Band gap: calculated and measured

CeCoGe2 (Cmcm). Calculations give 0.00 eV with DFT (r2SCAN). In the lab it is 0 eV (a metal, no gap).

gamma-In2Se3. Calculations give 2.42 eV with GW (G₀W₀@HSE06), 1.09 eV with DFT (PBE) and 1.95 eV with hybrid DFT (HSE06). Experiment gives 1.81 eV (γ) and 2.0 eV (γ, approximate).

A15 Nb3Ge. Calculations give 0.00 eV with DFT (PBEsol), 0.00 eV with DFT (PBE) and 0.00 eV with DFT-LDA. Measurements give 0 eV (A15, a metal, no gap).

γ-Si3N4 (Fd-3m). Calculations give 4.03 eV with DFT (r2SCAN), 4.77 eV with hybrid DFT (HSE06) and 3.27 eV with DFT-LDA. In the lab it is 4.8 eV (cubic spinel, powder, soft X-ray absorption and emission spectroscopy), 5.05 eV (γ, spinel) and 4.85 eV (powder, soft X-ray emission and absorption).

LiAlSe2 (Pna21). Calculations give 3.03 eV with DFT (PBE), 2.93 eV with DFT-LDA and 3.81 eV with DFT (r2SCAN). Measurements give 3.6 eV (powder, optical band gap).

GdAlO3 perovskite (Pnma). Calculations give 3.38 eV with DFT (PBE), 3.43 eV with DFT-LDA and 7.67 eV with PBE0. In the lab it is 7.08 eV (optical gap, host exciton energy).

L10 MnPt. Calculations give 0.00 eV with DFT-LDA, 0.00 eV with DFT (PBEsol) and 0.00 eV with hybrid DFT (HSE06). Measurements give 0 eV (metallic, no gap).

CaC2-type LuC2. Calculations give 0.00 eV with r2SCAN+rVV10, 0.00 eV with DFT-LDA and 0.00 eV with DFT (PBE). Measurements give 0 eV (a metal, no gap).